Calculated properties

Measurements on Fe3Si (Fm-3m) find a shear modulus of 88 GPa (experimental value quoted from Rausch and Kayser), a Young's modulus of 203.07 GPa and a C11 of 232 GPa (single crystal, 293 K, ultrasonic). Calculations on gupeiite (Fe3Si) with PBEsol yield a mean density of states in a window of roughly ±0.2 eV centred on EF of 0.874 states/eV per atom, a mean Fermi velocity ⟨vF⟩ of 2.161 10⁵ m/s, a spin polarisation of the electronic states near the Fermi level of 7.19 %, a VRH shear modulus G of 110.6 GPa, an E_Hill of 285.7 GPa and an elastic stiffness coefficient c11 of 312.7 GPa. Calculations on Ba2IrPdO6 in Fm-3m with vdW-DF yield a mean density of states in a window of roughly ±0.2 eV centred on EF of 1.427 states/eV per atom. With HSE06+D3(BJ), we obtain for TiSe2 in #186 ((0001) in-plane biaxial strain of -0.8%) a mean density of states in a window of roughly ±0.2 eV centred on EF of 0.154 states/eV per atom. Calculations on AuPt5P in #123 with LDA yield a mean density of states in a window of roughly ±0.2 eV centred on EF of 0.689 states/eV per atom.